Computed values

Cu2InAlSe3S (P1) by LDA -> theoretical smallest direct gap 0.388 eV
wurtzite BAs (P63mc), at 16 GPa by r²SCAN-L -> theoretical smallest direct gap 2.752 eV; vs measured: BAs (zinc blende, F-43m) at ambient pressure: smallest direct gap = 4.12 eV (300 K, spectroscopic ellipsometry)
ordered Ge0.25Si0.75 (P-4m2, no. 115), under an applied pressure of 2 GPa by revPBE0 -> theoretical smallest direct gap 1.896 eV
wurtzite MgTe (P63mc, no. 186), biaxially strained by +1.5% in the (0001) plane, cell otherwise fixed by rMGGAC -> theoretical smallest direct gap 3.921 eV; vs measured: unstrained MgTe (β, wurtzite, P63mc): band gap = 3.49 eV (direct)
As3 Ga4 In1 P2 (R3m, no. 160) by HSE06 -> theoretical smallest direct gap 1.376 eV
α-Ga2O3 (R-3c, no. 167), (10-10) biaxial strain, ε = +1% by PBEsol -> theoretical smallest direct gap 2.757 eV; vs measured: unstrained Ga2O3 (α (corundum), R-3c): smallest direct gap = 5.3 eV
Cd1 K1 Na1 Te2 (I-4m2, no. 119) by WC -> theoretical smallest direct gap 0.945 eV
Hf1 O8 Sn3 (C2/m, no. 12), keeping the Sn3GeO8 lattice by HSE06 -> theoretical smallest direct gap 4.684 eV
Ba2 N1 Sb1 Sr1 (P4/mmm, no. 123), keeping the Ba2SrNBi lattice by HISS+SOC -> theoretical smallest direct gap 0.620 eV
Ir1 Li1 Te2 (R-3m, no. 166) by DSH -> theoretical smallest direct gap 1.672 eV
montroydite (HgO) (Pnma, no. 62), (001) biaxial strain, ε = -2% by HSE06+D3 -> theoretical smallest direct gap 3.042 eV, energy relative to the unstrained cell 3.542 meV/atom, mean in-plane stress, positive in tension -1.508 GPa
Be1 Ge2 Mg1 Sb4 (I-4, no. 82) by SCAN0 -> theoretical smallest direct gap 1.382 eV
half-Heusler ScAuPb by LDA (remark: doubtful: the gap is so narrow that the bands may be crossed or inverted) -> theoretical smallest direct gap 0.543 eV
Cd3 Mg1 S1 Te3 (P3m1, no. 156) by HSE06 -> theoretical smallest direct gap 1.391 eV
ordered Sc0.5In0.5N (R-3m, no. 166), under an applied pressure of 8 GPa by LDA -> theoretical smallest direct gap 2.911 eV
Ba2 Ge1 O6 Si1 (Fm-3m, no. 225) by HSE06 -> theoretical smallest direct gap 1.813 eV
Cs1 O4 Rb2 V1 (I-42m, no. 121), under an applied pressure of 2.5 GPa by BLYP -> theoretical smallest direct gap 3.935 eV
C2 Si1 Ti1 (P-4m2, no. 115), uniaxial [100] strain of +2.4% by N12-SX -> theoretical smallest direct gap 1.884 eV
O4 Te1 Zn1 (P2/c, no. 13), (010) biaxial strain, ε = +2.4% by rev-vdW-DF2 -> theoretical smallest direct gap 1.073 eV
Rb3TeF (Pm-3m), +2% biaxial strain in the (001) plane by HSE06 -> theoretical smallest direct gap 2.788 eV, energy relative to the unstrained cell 3.400 meV/atom, mean in-plane stress, positive in tension 0.761 GPa
In2 O8 Sn1 Te1 (Cmmm, no. 65), under an applied pressure of 2 GPa by mBJ -> theoretical smallest direct gap 2.755 eV
SrMgC2O6 (R-3), -2% biaxial strain in the (0001) plane by PBEsol -> theoretical smallest direct gap 5.293 eV
CdGa2S4 (P-42m) by HSE06 -> theoretical smallest direct gap 2.910 eV; vs measured: CdGa2S4 (I-4): smallest direct gap = 3.44 eV (direct, optical absorption)
Ge2 O7 Y2 (C2/m, no. 12) by GW (G₀W₀@r²SCAN) -> theoretical smallest direct gap 6.483 eV